Simulation summary

r2SCAN gives a freestanding sheet of ordered In0.5Ga0.5Se0.75Te0.25 a lattice constant a of 3.986 Å, a lattice constant b of 6.882 Å and a height between the outermost atoms of 5.227 Å.

HSE06 gives cassiterite (SnO2) a volume of 12.0 Å³ per atom. Experimentally, SnO2 (P42/mnm) has a volume of 11.97 Å³/atom (diffraction).

BEEF-vdW predicts that Ag incorporated on the Pt sublattice (Ag_Pt) (next to 8 Al and 2 Cu) in RhPt2CuAl8 (#89) (1 in every 4 substituted) has a density of states within about 0.4 eV of the Fermi level of 0.418 states/eV per atom.

PET-MAD-S 1.6 (machine-learned potential) predicts that the (11-20) surface plane of CsPtF6 (#166) (8.0-Å-thick slab) has a surface energy of 0.12 J/m².

r2SCAN gives a neutral Ga-on-In antisite in In2Ga2Al3Sb7 (Imm2) (28-atom cell, from the pure elements) a formation energy of 0.03 eV.

r2SCAN predicts that the (010) surface of CsKC2 (Pnma) (14.6 Å film) has an electron affinity of 0.52 eV.

SevenNet-l3i5 (machine-learned potential) gives a neutral B vacancy (site 1 of 3) in BaYB12 (P4/mmm) (28-atom cell, from the pure elements) a formation energy of 2.28 eV.

EAM (force field) predicts that the (100) surface plane of Ti2Al3 (#139) (4.2-Å-thick slab) has a surface energy of 1.34 J/m².

BEEF-vdW predicts that the (11-20) surface plane of LuBiO3 (#161) (5.9-Å-thick slab) has an ionization energy of 5.44 eV.

PBEsol predicts that neutral interstitial B (B_i) in Zr3TiMoC5 (#8) (30-site supercell, all Δμ = 0 relative to the elemental phases) has a formation energy of 0.84 eV.

r²SCAN+rVV10 gives Li substituting for Hf (4-fold site) in Hf3Ge2 (P4/mbm) (1 in 18) a density of states within about 0.4 eV of the Fermi level of 0.529 states/eV per atom.

PBEsol predicts that the (001) surface plane of CrPd4 (#87) (3.9-Å-thick slab) (remark: not the ground state) has a surface energy of 1.92 J/m².

WC predicts that ScU3Co6Ge2 (#156) (remark: doubtful: it includes the strain energy of another functional's geometry) has an energy of mixing from U2Co3Ge and Sc2Co3Ge in the P63/mmc structure of 23.90 meV/atom.

HSE06 gives a neutral N vacancy (site 6 of 6) in Ga5AlN6 (Pm) (24-atom cell, from the pure elements) (remark: doubtful: it includes the strain energy of another functional's geometry) a formation energy of 3.93 eV.

HSE06 predicts that the (11-20) surface of Fe2CoNi (R3m) (6.2 Å film) (remark: doubtful: the cells may differ in a second way, such as a distortion that only some of them made, so their differences needn't come from the stated change) has a work function of 3.72 eV.

HSE06 predicts that the (110) surface plane of MoGeSi (#123) (4.6-Å-thick slab) has a calculated band gap of 0.00 eV.

LDA gives Na4Cd4AsP3 (P-43m) a volume of 20.8 Å³ per atom.

PBEsol predicts that Au incorporated on the Rh sublattice (Au_Rh) (site 2 of 3) in Sr2MgRh4As3 (#21) (1 in every 12 substituted) has a density of states within about 0.4 eV of the Fermi level of 0.579 states/eV per atom.

HSE06 gives I incorporated on the Se sublattice (I_Se) (site 1 of 3) in PdGeSe3 (#12) (1 in every 18 substituted) a calculated widest gap near the Fermi level of 1.503 eV and a calculated gap between filled and empty levels of 0.000 eV.

PET-OMat-S (machine-learned potential) gives In incorporated on the Au sublattice (In_Au) in auricupride (AuCu3) (1 in every 8 substituted) a substitution energy of 0.39 eV.

PBEsol gives the (100) surface plane of SrFeCoSi2 (#119) (9.9-Å-thick slab) a mean distance to the nearest neighbour of 2.403 Å, a distance between the film's outermost nuclei of 8.282 Å and a shortest distance between two atoms of 2.187 Å.

PBEsol predicts that CoPt8 (#139) has an elastic constant C13 of 235.2 GPa, an elastic constant C33 of 368.0 GPa, an elastic constant C44 of 117.9 GPa, a largest spin moment on one atom of 2.117 μB, a Poisson's ratio (Hill average) of 0.348 and a longitudinal speed of sound in a polycrystal of 4.452 km/s.

HSE06 predicts that Se substituting for O (4-fold site) in perovskite YGaO3 (Pnma) (1 in 24) has a calculated widest gap near the Fermi level of 4.414 eV and a calculated gap between filled and empty levels of 4.414 eV.

PBEsol predicts that Ni incorporated on the Ti sublattice (Ni_Ti) in α2-Ti3Al (1 in every 18 substituted) has a substitution energy of 0.37 eV.